ordered Mg0.5Zn0.5S0.75Se0.25 (P3m1) | SevenNet-l3i5 (machine-learned potential) | formation energy -1.05 eV per atom
Sc4C2Ge (R3m) | r²SCAN+rVV10 (remark: doubtful: it includes the strain energy of another functional's geometry) | formation energy -0.29 eV per atom
ordered Ba0.5Sr0.5ZrO3 (P4/mmm) | DFT-PBE | formation energy -3.28 eV per atom
ordered GaTe0.25Se0.25S0.5 (P3m1) | PET-MAD-S 1.6+D3(BJ) (machine-learned potential) | formation energy -0.65 eV per atom
ordered InGa0.5Al0.5O3 (R3) | DFT (r2SCAN) | formation energy -2.22 eV per atom
FePdNiPt (P4/mmm) | DFT-PBEsol | formation energy -0.09 eV per atom
LuIn2GaO6 (R3) | MACE-MPA-0 (machine-learned potential) | formation energy -2.28 eV per atom
LiSe2NbO7 (Cmcm) | PBE+D3(BJ) | formation energy -1.61 eV per atom
TiO2 (P3_121) | rSCAN | formation energy -3.18 eV per atom; vs observed: TiO2 (rutile, P42/mnm): formation enthalpy -944.75 kJ/mol, or -3.2639 eV/atom (298.15 K, oxygen combustion calorimetry)
HfVCN (R3m) | DFT (r2SCAN) | formation energy -1.21 eV per atom
YScInN3 (Cmmm) | RPBE (remark: doubtful: it includes the strain energy of another functional's geometry) | formation energy -0.88 eV per atom
YSc2Al2N5 (R-3m) | DFT-PBEsol | formation energy -1.63 eV per atom
Os2N3F3 (C2) | DFT-PBE (remark: doubtful: it includes the strain energy of another functional's geometry) | formation energy -0.45 eV per atom
YTaO4 (P-4m2) | DFT-PBE (remark: doubtful: it includes the strain energy of another functional's geometry) | formation energy -3.03 eV per atom; vs observed: YTaO4 (M' monoclinic, P2/c): formation enthalpy -2067 kJ/mol (powder, 298 K, oxide melt solution calorimetry with literature oxide enthalpies)
TiGe3O8 (C2/m) | DFT-PBEsol | formation energy -2.11 eV per atom
BaCaHf2O6 (P4mm) | DFT-PBE (remark: doubtful) | formation energy -3.33 eV per atom